Computed values

Formula & Space group & Case & Functional & Remark & Result & experiment \\
\hline
ordered Si₁.₅Ge₁.₅N₄ & Pm & neutral Va(N) defect (site 2 of 8), supercell of 28 atoms & HSE06@PBE & - & theoretical widest gap in the density of states around EF 2.077 eV; theoretical HOMO-LUMO energy gap ΔEHL 1.317 eV; net spin magnetisation per cell 1 Bohr magnetons; largest atomic spin magnetic moment 0.207 Bohr magnetons & - \\
InGa₃Se₃S & P3m1 & neutral Va(Se) defect (site 1 of 3), supercell of 32 atoms & LDA & - & theoretical widest gap in the density of states around EF 0.411 eV; theoretical HOMO-LUMO energy gap ΔEHL 0.411 eV & - \\
GeSi5N8 & Pm & Se substituting for N (site 8 of 8), 1 in 16 & LDA & doubtful: the moment doesn't fit the electron count, so bands are partly filled on this k-mesh & theoretical widest gap in the density of states around EF 1.064 eV; theoretical HOMO-LUMO energy gap ΔEHL 0.000 eV & - \\
sinoite (Si₂N₂O) & - & neutral Va(N) defect, supercell of 40 atoms & HSE & - & theoretical widest gap in the density of states around EF 2.015 eV; theoretical HOMO-LUMO energy gap ΔEHL 1.885 eV; net spin magnetisation per cell 1 Bohr magnetons; largest atomic spin magnetic moment 0.183 Bohr magnetons & - \\
SnGeSiN4 & P21/m & - & HSE06@PBE & - & theoretical widest gap in the density of states around EF 2.892 eV; theoretical HOMO-LUMO energy gap ΔEHL 2.892 eV & - \\
PdPt₃S₄ & Fmmm & neutral Va(S) defect, supercell of 24 atoms & GGA-PBEsol & - & theoretical widest gap in the density of states around EF 0.212 eV; theoretical HOMO-LUMO energy gap ΔEHL 0.212 eV & - \\
ordered W₀.₅Mo₀.₅S₂ & P6̄m2 & Cl(S) defect (next to 3 W), 1-in-16 replacement & PBE+D3(BJ) & - & theoretical widest gap in the density of states around EF 0.606 eV; theoretical HOMO-LUMO energy gap ΔEHL 0.000 eV & undoped W0.5Mo0.5S2 (alloy, P63/mmc): band gap 1.4 eV (photoluminescence at ambient conditions) \\
LiGaS₂ & P3m1 & neutral Va(S) defect (next to 1 Ga and 3 Li), supercell of 36 atoms & HSEsol & - & theoretical widest gap in the density of states around EF 2.126 eV; theoretical HOMO-LUMO energy gap ΔEHL 2.126 eV & undoped LiGaS2 (Pna21): band gap 4.15 eV \\
BSbO₄ & I4₁/amd & Mo(Sb) defect, 12.5% Mo doping & B3LYP & doubtful & theoretical widest gap in the density of states around EF 2.153 eV & - \\
β-Si3N4 & P63/m & - & PBE+D3(BJ) & - & theoretical widest gap in the density of states around EF 4.256 eV; theoretical HOMO-LUMO energy gap ΔEHL 4.256 eV & Si3N4 (amorphous): band gap 5.0 eV (298 K) \\
SnS₂ & - & Cl(S) defect in a sheet, 1-in-24 replacement & PBEsol+D3 & - & theoretical widest gap in the density of states around EF 1.367 eV; theoretical HOMO-LUMO energy gap ΔEHL 0.000 eV & - \\
ordered In₀.₅Al₀.₅N & P3m1 & - & GGA-PBE & - & theoretical widest gap in the density of states around EF 0.696 eV; theoretical HOMO-LUMO energy gap ΔEHL 0.696 eV & In0.5Al0.5N (alloy, wurtzite, P63mc): optical gap 2.56 eV (film, sputtered on sapphire, degenerate n-type 10^20-10^21 cm-3, Burstein-Moss shifted) \\
ordered Ge₀.₅Si₀.₅O₂ & C222₁ & neutral Si(Ge) defect, supercell of 24 atoms & GGA-PBEsol & - & theoretical widest gap in the density of states around EF 4.559 eV; theoretical HOMO-LUMO energy gap ΔEHL 4.559 eV & - \\
In₃Ga₂AlN₆ & Cm & Hg(Ga) defect (site 1 of 2), 1-in-6 replacement & HSE & - & theoretical widest gap in the density of states around EF 0.554 eV; theoretical HOMO-LUMO energy gap ΔEHL 0.216 eV; net spin magnetisation per cell 1 Bohr magnetons; largest atomic spin magnetic moment 0.325 Bohr magnetons & - \\
ordered Mg₀.₅Zn₀.₅O & P4̄m2 & Cu(Zn) defect, 1-in-8 replacement & r2SCANh & - & theoretical widest gap in the density of states around EF 1.653 eV; theoretical HOMO-LUMO energy gap ΔEHL 0.000 eV; net spin magnetisation per cell 1 Bohr magnetons; largest atomic spin magnetic moment 0.648 Bohr magnetons & Mg0.5Zn0.5O (alloy): band gap 4.5 eV (film, metastable solid solution) \\
W2Mo2Se5Te3 & P3m1 & S substituting for Se (site 4 of 5), 1 in 15 & HSE06@PBE & - & theoretical widest gap in the density of states around EF 0.726 eV; theoretical HOMO-LUMO energy gap ΔEHL 0.726 eV & - \\
ordered Mg₀.₅Cd₀.₅S & P3m1 & - & r2SCAN0 & - & theoretical widest gap in the density of states around EF 4.140 eV; theoretical HOMO-LUMO energy gap ΔEHL 4.140 eV & - \\
Ga5AlN6 & P31m & neutral Ga vacancy (site 2 of 2), 36-atom cell & HSE06@PBE & - & theoretical widest gap in the density of states around EF 1.416 eV; theoretical HOMO-LUMO energy gap ΔEHL 0.450 eV; net spin magnetisation per cell 2.998 Bohr magnetons; largest atomic spin magnetic moment 0.242 Bohr magnetons & - \\
Mg₂SnSiO₆ & R3 & Al(Si) defect, 1-in-4 replacement & r2SCAN+D3(BJ) & - & theoretical widest gap in the density of states around EF 4.416 eV; theoretical HOMO-LUMO energy gap ΔEHL 0.000 eV & - \\
HfZrO4 & P-4m2 & neutral Zr vacancy, 24-atom cell & GGA-PBEsol & - & theoretical widest gap in the density of states around EF 3.200 eV; theoretical HOMO-LUMO energy gap ΔEHL 0.036 eV & - \\
brucite H2MgO2 & P-3m1 & neutral H vacancy, 45-atom cell & vdW-DF & - & theoretical widest gap in the density of states around EF 4.307 eV; theoretical HOMO-LUMO energy gap ΔEHL 0.587 eV & - \\
Mg₄GeSiO₈ & P3m1 & - & HSE06@PBE & - & theoretical widest gap in the density of states around EF 5.928 eV; theoretical HOMO-LUMO energy gap ΔEHL 5.928 eV & - \\
ZrSn₃Se₈ & P3̄m1 & - & r2SCAN+D3(BJ) & - & theoretical widest gap in the density of states around EF 0.409 eV; theoretical HOMO-LUMO energy gap ΔEHL 0.409 eV & - \\
CdZn2O3 & Cm & - & HSE06@PBE & - & theoretical widest gap in the density of states around EF 1.785 eV; theoretical HOMO-LUMO energy gap ΔEHL 1.785 eV & - \\